1. NaScSnO4 [Pmc21]: HSE06 computed min. direct gap 4.66 eV, calculated density 5.00 g/cm3, E_hull (compound itself excluded from the hull) 6 meV atom⁻¹
2. P [P-1]: HSE06+D3 computed min. direct gap 3.33 eV, calculated density 2.24 g/cm3, E_hull (compound itself excluded from the hull) 261 meV atom⁻¹ [expt.: band gap 1.9 eV (fibrous red phosphorus), density 1.88 g/cm³ (β white, low-temperature phase, actual measurement temperature unclear)]
3. CuAlGeSe4 [I-4]: HSE06 computed min. direct gap 2.13 eV, computed electronic band gap E_g with SOC included 1.91 eV [expt.: CuAlGeSe4 (tetragonal): band gap 2.25 eV]
4. BeCdGe2As4 [I-42m]: HSE06 computed min. direct gap 0.36 eV
5. CaLu2O4 [Fd-3m]: HSE06 computed min. direct gap 5.50 eV, calculated density 7.15 g/cm3, E_hull (compound itself excluded from the hull) 25 meV atom⁻¹ [expt.: CaLu2O4 (CaFe2O4 type, Pnma): density 8.09 g/cm³ (single crystal, X-ray diffraction)]
6. Sr3GaP3 [Cmce]: HSE06 computed min. direct gap 1.38 eV, computed electronic band gap E_g with SOC included 1.37 eV
7. ZrSn2O6 [P42/mnm]: r2SCAN computed min. direct gap 3.21 eV
8. double perovskite Ca2CoTeO6: r2SCAN+U computed min. direct gap 2.78 eV
9. LuGaO3 [P63cm]: HSE06 computed min. direct gap 4.64 eV
10. Cu3TaSe2S2 [Cmm2]: HSE06 computed min. direct gap 3.23 eV, computed electronic band gap E_g with SOC included 2.63 eV, calculated density 5.43 g/cm3, E_hull (compound itself excluded from the hull) -1 meV atom⁻¹
11. SrIn2P2 [P63/mmc]: HSE06 computed min. direct gap 1.02 eV, computed electronic band gap E_g with SOC included 1.02 eV
12. Cu2ZnSiTe3S [Cm]: HSE06 computed min. direct gap 1.31 eV, calculated density 5.38 g/cm3, E_hull (compound itself excluded from the hull) 34 meV atom⁻¹
13. Cu2Mn3O8 [C2/m]: r2SCAN computed min. direct gap 0.78 eV
14. Cd3TeO6 [P21/c]: HSE06 computed min. direct gap 2.38 eV
15. Ag2CdSiSe4 [I-42m]: HSE06 computed min. direct gap 1.44 eV
16. Ag3AsS3 [R3c]: HSE06 computed min. direct gap 2.59 eV, computed electronic band gap E_g with SOC included 2.07 eV, calculated density 5.17 g/cm3, E_hull (compound itself excluded from the hull) 9 meV atom⁻¹ [expt.: smallest direct gap 2.17 eV (optical absorption), band gap 2.0 eV (approximate), density 5.57 g/cm³ (proustite, pure)]